formula; symmetry; system; theory; result; measured
gallium scandium nitride (GaSc3N4); P-43m; -; AM05; electron band mass 0.36 m_e; -
orthorhombic perovskite rubidium niobate; -; -; SevenNet-l3i5 (machine-learned potential); volume per atom 14.5 Å^3/atom; volume 13.63 Å³/atom (300 K, diffraction)
titanium platinum selenide (TiPtSe4); P2/m; at the lattice parameters of HfPtSe4; LDA; density of electronic states g(E) within roughly 0.2 eV on either side of the Fermi level 0.283 states/eV per atom; -
cadmium zinc oxide (CdZnO2); P3m1; under biaxial strain of -1% in the (0001) plane; SevenNet-0 (machine-learned potential); volume per atom 14.5 Å^3/atom; -
Cd3S2Se; Imm2; -; PBEsol; elastic Debye temperature θD 205.3 K; -
palladium platinum selenide (PdPtSe2); R3m; -; LDA; "density of electronic states g(E) within roughly 0.2 eV on either side of the Fermi level 0.529 states/eV per atom; average Fermi velocity 6.736 10⁵ m/s"; -
AgCrSeTe; R3m; under biaxial strain of +3% in the (0001) plane; LDA; "maximum local spin moment 2.850 μ_B; mean biaxial stress (tension positive) 2.628 GPa"; -
Cd4Se3Te; P3m1; -; r2SCAN+D3(BJ)-ATM; calculated band gap Eg 0.59 eV; -